{"compound": "orthorhombic VTiO₄", "space_group": "Pmma", "system": "(100) surface plane, 7.6 Å film", "method": "r2SCAN+rVV10", "WF [eV]": 5.1}
{"compound": "MoCo3Ni4", "space_group": "I4/mmm", "system": "(100) surface, 8.7 Å film", "method": "EAM (force field)", "γ_surf [J/m2]": 1.9}
{"compound": "tetragonal AlZn₂MgCa", "space_group": "I4̄m2", "system": "(100) surface plane, 10.5 Å film", "method": "HSE06", "D(E) averaged from about 0.2 eV below to about 0.2 eV above EF [states/eV per atom]": 0.438}
{"compound": "3R-NbSe₂", "system": "Bi_Se defect (site 1 of 2), 1 in 32", "method": "HSE06+D3(BJ)", "remark": "doubtful: the cells may differ in a second way, such as a distortion that only some of them made, so their differences needn't come from the stated change", "substitutional energy [eV]": 1.1}
{"compound": "CdSiPAs", "space_group": "Cc", "system": "(010) surface, 4.1 Å film", "method": "PBEsol", "γ_surf [J/m2]": 0.6}
{"compound": "monoclinic CrAs₂", "space_group": "C2/m", "system": "(100) surface plane, 15.3 Å film", "method": "PBEsol", "calculated band gap Eg [eV]": 0.0}
{"compound": "monoclinic Sn₃O₄", "space_group": "P2₁/c", "experiment": "Sn3O4 (P21/c): band gap 2.46 eV (powder, nanostructure, UV-vis diffuse reflectance)", "method": "HSE06", "calculated largest eigenvalue gap in the neighborhood of the Fermi level [eV]": 2.486, "calculated E_LUMO − E_HOMO [eV]": 2.486}
{"compound": "tetragonal AgY₅", "space_group": "P4/mmm", "system": "(110) surface plane, 7.5 Å film", "method": "r2SCAN+D3(BJ)+SOC", "WF [eV]": 2.9}
{"compound": "tetragonal InAg₂Au", "space_group": "I4/mmm", "method": "r2SCAN", "cell parameter a [Å]": 4.111, "unit-cell parameter c [Å]": 8.687}
{"compound": "orthorhombic Ni₂Pt₄VTa", "space_group": "C222", "method": "PBEsol", "average volume per atom [Å³ per atom]": 14}
{"compound": "trigonal Ru₂CaO₆", "space_group": "P3̄1m", "system": "(112̄0) surface plane, 7.8 Å film", "method": "MACE-MPA-0 (machine-learned potential)", "γ_surf [J/m2]": 0.6}
{"compound": "rhombohedral InScTe₂", "space_group": "R3̄m", "system": "(112̄0) surface plane, 10.4 Å film", "method": "PET-MAD-S 1.6 (machine-learned potential)", "γ_surf [J/m2]": 0.5}
{"compound": "Ca2Pd4ZnGe3", "space_group": "P-4m2", "system": "Ag substituting for Pd (site 1 of 3), 1 in 16", "method": "r2SCAN", "D(E) averaged from about 0.4 eV below to about 0.4 eV above EF [states/eV per atom]": 0.469}
{"compound": "monoclinic TaBiBa₂O₆", "system": "Cr_Bi defect, 1 in 4", "method": "PBEsol+DMFT", "max. long-lived d moment (PM state) [μB]": 2.960, "largest instantaneous d-shell magnetic moment [μB]": 3.089}
{"compound": "hexagonal Al₃MnY₃Si₂", "space_group": "P6̄2m", "method": "r2SCAN", "remark": "not the ground state; doubtful", "bulk modulus B0 [GPa]": 90}
{"compound": "trigonal InAl₅As₆", "space_group": "P31m", "method": "HISS", "average volume per atom [Å³ per atom]": 23}